Calculated properties

Task: estimate the PBE+D3 result for delta-vanadium(III) nitride.
Answer: cell parameter a 4.078 Å
As measured, VN (Fm-3m) has a = 4.14 Å (cF8).

Q: What does GGA-PBE give for Ba3P3O10Cl in Pca2_1, no. 29?
A: The cell parameter a is 14.463 Å, the length of lattice vector b is 5.660 Å and the unit-cell parameter c is 14.385 Å.
When it is measured, a = 14.277, b = 5.597, c = 14.159 Å (293 K, diffraction, on the paper's own axes).

Q: What does RPBE give for dilithium hexafluorozirconate in P-31m, no. 162?
A: The cell parameter a is 5.180 Å and the unit-cell parameter c is 4.779 Å.
When Li2ZrF6 (P-31m) is measured, a = 4.98, c = 4.66 Å.

Q: What does DFT-LDA give for Zn2SiO4 in R-3?
A: The cell parameter a is 13.795 Å and the unit-cell parameter c is 9.170 Å.
Experimentally, it has a = 13.92, c = 9.33 Å (R-3).

Q: What does r²SCAN+rVV10 give for orthopyroxene-type manganese metagermanate?
A: The cell parameter a is 5.444 Å, the length of lattice vector b is 19.251 Å and the unit-cell parameter c is 9.186 Å.
Measurements on it find a = 5.477, b = 19.267, c = 9.248 Å (diffraction, on the paper's own axes).

Q: What does vdW-DF-cx give for inverse Heusler Fe2CoSi in F-43m, no. 216?
A: The cell parameter a is 5.549 Å.
As measured, it has a = 5.64 Å (polycrystal, 295 K, powder X-ray diffraction).

Task: estimate the HSEsol result for Lu in P63/mmc.
Answer: cell parameter a 3.486 Å and unit-cell parameter c 5.594 Å
When it is measured, a = 3.505, c = 5.549 Å (hcp, 297 K).

Q: What does vdW-DF-cx give for Li2Pt3B in P4_332, no. 212?
A: The cell parameter a is 6.784 Å.
As measured, it has a = 6.755 Å.

Task: estimate the rVV10 result for zircon-type ZrSiO4.
Answer: cell parameter a 6.680 Å and unit-cell parameter c 6.067 Å
When it is measured, a = 6.59, c = 5.99 Å (zircon).

Q: What does vdW-DF3-opt2 give for lanthanum calcium oxoborate in Cm, no. 8?
A: The cell parameter a is 8.127 Å, the length of lattice vector b is 16.041 Å, the unit-cell parameter c is 3.614 Å and the β is 101.32 degrees.
In experiments on it, a = 8.168, b = 16.081, c = 3.63 Å (X-ray diffraction, on the paper's own axes).

Q: What does r2SCAN meta-GGA give for Bi4GeTe7 in P-3m1, no. 164?
A: The cell parameter a is 4.382 Å and the unit-cell parameter c is 25.110 Å.
As measured, it has a = 4.351 Å (trigonal).

Task: estimate the optB86b-vdW result for elemental tantalum in Im-3m, no. 229.
Answer: cell parameter a 3.295 Å
When Ta (Im-3m) is measured, a = 3.3 Å (cubic).

Q: What does r2SCAN meta-GGA give for La3Se4 in I-43d?
A: The cell parameter a is 9.104 Å.
Experimentally, La3Se4 (I-43d) has a = 9.06 Å (diffraction).

Task: estimate the B3LYP result for WAl4 in Cm, no. 8.
Answer: cell parameter a 5.290 Å, length of lattice vector b 17.966 Å, unit-cell parameter c 5.265 Å and β 100.31 degrees

Q: What does GGA-PBEsol give for Na2SrGeS4 in R3c, no. 161?
A: The cell parameter a is 23.487 Å and the unit-cell parameter c is 6.903 Å.
Experimentally, it has a = 23.543, c = 6.946 Å (296 K, diffraction).

Q: What does revTPSS give for columbium in Im-3m, no. 229?
A: The cell parameter a is 3.285 Å.
When it is measured, a = 3.3 Å (293 K, X-ray diffraction).

Task: estimate the r²SCAN+D4 result for Mo2BC in Cmcm.
Answer: cell parameter a 3.090 Å, length of lattice vector b 17.354 Å and unit-cell parameter c 3.058 Å

Task: estimate the LAK result for cubic strontium dichloride.
Answer: cell parameter a 7.011 Å
Experiment gives SrCl2 (Fm-3m) a = 6.98 Å (C1 (fluorite or antifluorite type)).

Task: estimate the HSE06 hybrid DFT result for La4FeSb2S10 in Pbcm, no. 57.
Answer: cell parameter a 15.040 Å, length of lattice vector b 7.639 Å and unit-cell parameter c 13.383 Å
In experiments on La4FeSb2S10 (Pbcm), a = 15.066, b = 7.59, c = 13.341 Å (293 K, diffraction, on the paper's own axes).

Q: What does LAK give for Ba2BiInSe5 in Cmc21?
A: The cell parameter a is 4.398 Å, the length of lattice vector b is 19.724 Å and the unit-cell parameter c is 13.536 Å.
Measurements on it find a = 4.328, b = 19.117, c = 13.181 Å (293 K, diffraction, on the paper's own axes).

Task: estimate the r2SCAN meta-GGA result for L12 ScRh3.
Answer: cell parameter a 3.900 Å
Measurements on it find a = 3.898 Å (diffraction).

Task: estimate the r2SCAN meta-GGA result for A15 Zr3Au in Pm-3n.
Answer: cell parameter a 5.508 Å
As measured, it has a = 5.486 Å (diffraction).

Q: What does GGA-PBEsol give for CuSe3Br in Pmna, no. 53?
A: The cell parameter a is 14.227 Å, the length of lattice vector b is 4.617 Å and the unit-cell parameter c is 7.504 Å.
Measurements on it find a = 14.363, b = 4.488, c = 7.696 Å (diffraction, on the paper's own axes).

Q: What does PBE0 give for FeB-type YNi?
A: The cell parameter a is 6.903 Å, the length of lattice vector b is 4.332 Å and the unit-cell parameter c is 5.327 Å.
In the lab, YNi (Pnma) shows a = 7.12 Å (single crystal, single-crystal rotation and Weissenberg X-ray photographs, on the paper's own axes).